DFT results

At the mBEEF level, antiperovskite Sc3InN (Pm-3m) (-1% uniaxial strain along [111]) shows a cell volume per atom of 17.8 Å^3/atom. Experiment gives unstrained Sc3InN (Pm-3m) a volume of 17.60 Å³/atom (diffraction).
At the PBEsol level, In$_{3}$Al$_{3}$Sb$_{2}$As$_{4}$ (P3m1, No. 156) ((11$\bar{2}$0) in-plane biaxial strain of -1%) shows a cell volume per atom of 27.2 Å^3/atom.
At the HSE06 level, BeCd$_{2}$Zn$_{5}$Se$_{8}$ (R3m, No. 160) shows a cell volume per atom of 23.8 Å^3/atom.
At the PET-OMat-S (machine-learned potential) level, VO$_{3}$ (R$\bar{3}$m, No. 166) shows a cell volume per atom of 13.0 Å^3/atom.
According to PBEsol, LaAg2InO4 (P-3m1) has a cell volume per atom of 17.0 Å^3/atom.
At the r²SCAN+SOC level, Mg2Pd (I4/mmm) shows a cell volume per atom of 17.7 Å^3/atom.
According to HSEsol, H6 Mn1 Na3 (R-3, no. 148) (biaxially strained by -3.6% in the (11-20) plane) has a cell volume per atom of 10.0 Å^3/atom.
At the MS0 level, MgCu$_{2}$SiTe$_{3}$Se (Cm, No. 8) shows a cell volume per atom of 25.9 Å^3/atom.
At the r²SCAN+rVV10+SOC level, cobalt monogermanide (Pnma, No. 62) ((010) in-plane biaxial strain of -1%) shows a cell volume per atom of 12.7 Å^3/atom.
According to PET-OMAD-S (machine-learned potential), Ga2AlBN4 (P-42m) (-0.75% biaxial strain in the (001) plane) has a cell volume per atom of 9.5 Å^3/atom.
At the r²SCAN+D3(BJ) level, TeOSe (P2$_{1}$/m, No. 11) shows a cell volume per atom of 20.7 Å^3/atom.
According to r2SCAN, GeSi$_{6}$C (P3m1, No. 156) has a cell volume per atom of 18.0 Å^3/atom.
At the Stillinger-Weber (force field) level, Cd$_{2}$Zn$_{3}$S$_{3}$Te$_{2}$ (Cm, No. 8) shows a cell volume per atom of 25.0 Å^3/atom.
According to HSE06, Ba2WAlO6 (Fm-3m) has a cell volume per atom of 12.3 Å^3/atom.
According to BLYP, Ga$_{2}$AlBSb$_{4}$ (P3m1, No. 156) ((0001) in-plane biaxial strain of +2%) has a cell volume per atom of 29.8 Å^3/atom.
According to PBEsol, LiBeP (P4/nmm, No. 129) has a cell volume per atom of 12.7 Å^3/atom. In experiments on it, the volume is 13.15 Å³/atom (diffraction).
According to LDA, cubic K2SiH6 (Fm-3m) has a cell volume per atom of 11.7 Å^3/atom.
At the MACE-MPA-0 (machine-learned potential) level, TiNiCo4 (F-43m) shows a cell volume per atom of 12.0 Å^3/atom.
At the HSE06 level, MgHg2Pb2S5 (Imm2) shows a cell volume per atom of 28.7 Å^3/atom.
According to r2SCAN, NiPdIn$_{4}$ (P4/mmm, No. 123) has a cell volume per atom of 20.7 Å^3/atom.
According to r2SCAN, PbLaO$_{2}$Br (I4mm, No. 107) has a cell volume per atom of 22.3 Å^3/atom.
At the optB88-vdW level, Y2SbTe (R3m) shows a cell volume per atom of 30.2 Å^3/atom.
According to r²SCAN+D4, AuNa3Te2 (R-3c) has a cell volume per atom of 30.7 Å^3/atom.
According to rev-vdW-DF2, TaMoRhPt (Pmmm, No. 47) has a cell volume per atom of 15.5 Å^3/atom.
According to PBEsol, RuPt$_{3}$ (Cmmm, No. 65) has a cell volume per atom of 14.6 Å^3/atom.
At the r²SCAN+SOC level, Rb$_{2}$BiSbO$_{4}$ (C2, No. 5) (+3% strain applied along the [100] axis) shows a cell volume per atom of 21.3 Å^3/atom.
At the r2SCAN level, Sr$_{2}$AgGa (Amm2, No. 38) shows a cell volume per atom of 31.6 Å^3/atom.
At the r2SCAN level, CaAl$_{2}$Te$_{4}$ (Cccm, No. 66) shows a cell volume per atom of 32.2 Å^3/atom.
At the N12 level, SrGeNb$_{2}$O$_{8}$ (C2/m, No. 12) shows a cell volume per atom of 15.0 Å^3/atom.
At the MACE-MPA-0 (machine-learned potential) level, V$_{2}$MoZn (P4/nmm, No. 129) shows a cell volume per atom of 14.3 Å^3/atom.
At the PBEsol level, SiTeS (I2$_{1}$2$_{1}$2$_{1}$, No. 24) shows a cell volume per atom of 27.3 Å^3/atom.
According to PBEsol, rock-salt strontium monoxide (Fm$\bar{3}$m, No. 225) has a cell volume per atom of 16.9 Å^3/atom. In experiments on it, the volume is 17.19 Å³/atom (298 K, diffraction).